Simulation summary

SCAN run on hcp Ru (P63/mmc) finished: elastic constant C33 = 726 GPa, elastic constant C44 = 209 GPa, elastic constant C66 = 213 GPa [experimental value: C33 624 GPa (hcp, 300 K), C44 180.6 GPa (hexagonal, single crystal, 298 K), C66 191.3 GPa (hcp, single crystal, 173 K)]
LDA run on thiospinel FeCr2S4 finished: Fe spin moment = 2.18 μB, Cr spin moment = 2.14 μB [experimental value: ordered moment 4.2 μB (powder, for Fe, neutron diffraction), ordered moment 2.64 μB (for Cr, at 4 K, by neutron diffraction, on a powder)]
HSE06+D3 run on hausmannite (Mn3O4) (remark: D3 may have made this false) finished: calculated E_g^dir = 2.91 eV
vdW-DF-cx run on olivine LiNiPO4 finished: Ni spin moment = 1.53 μB [experimental value: ordered moment 2.2 μB (olivine, for Ni)]
revPBE+D3 run on InP finished: G (polycrystalline average) = 30.5 GPa, effective isotropic Young modulus Y = 79.3 GPa, isotropic Poisson's ratio = 0.301, elastic constant C11 = 91.7 GPa, elastic constant C12 = 53.5 GPa, elastic constant C13 = 53.5 GPa [experimental value: shear modulus 34 GPa, Young's modulus 86 GPa, Poisson's ratio 0.369 (zincblende, 300 K, stress and strain within {111} plane; derived from measured elastic constants, ultrasonic wave velocity), C11 101.1 GPa (298 K), C12 56.1 GPa]
revPBE+D3 run on Re2C (#194) finished: B_0 = 428 GPa [experimental value: bulk modulus 405 GPa (powder XRD under compression)]
HSE06 run on Hg3Se2Br2 (#12) finished: a-axis length = 18.103 Å, unit-cell parameter b = 9.845 Å, c = 9.981 Å, crystallographic angle β = 90.85 ° [experimental value: a = 17.529, b = 9.408, c = 9.775 Å (on the paper's own axes)]
optB86b-vdW run on Heusler Ru2MnGa (#225) finished: cell volume per atom = 13.2 Å³ per atom
PBE run on GaN finished: maximum phonon frequency at Γ with the non-analytical term correction = 696 cm-1 [experimental value: zone-centre LO phonon 744 cm⁻¹ (wurtzite, single crystal, A1)]
BEEF-vdW run on thenardite-type Cd2SiO4 finished: elastic constant C33 = 243 GPa, elastic constant C44 = 22.6 GPa, elastic constant C66 = 36.6 GPa
HSEsol run on Heusler Ni2TiIn finished: cell volume per atom = 13.5 Å³ per atom
revPBE run on gamma-Si3N4 (#227) finished: cell volume per atom = 8.5 Å³ per atom [experimental value: Si3N4 (P63/m): volume 10.39 Å³/atom (150 K, diffraction)]
HSE06, corrected for spin-orbit coupling run on Cs2HgSe2 (#55) finished: calculated E_g^dir = 2.74 eV [experimental value: optical gap 3.0 eV (at an unstated temperature, by diffuse reflectance, on a powder)]
BLYP run on CaFeSi2O6 (C2/c) finished: Fe spin moment = 3.42 μB
r2SCAN0 run on 7M-Ca2Ta2O7 finished: cell volume per atom = 12.7 Å³ per atom [experimental value: Ca2Ta2O7 (Fd-3m): volume 12.67 Å³/atom (diffraction)]
PBE0 run on NaYTe4O10 (#133) finished: calculated E_g^dir = 5.28 eV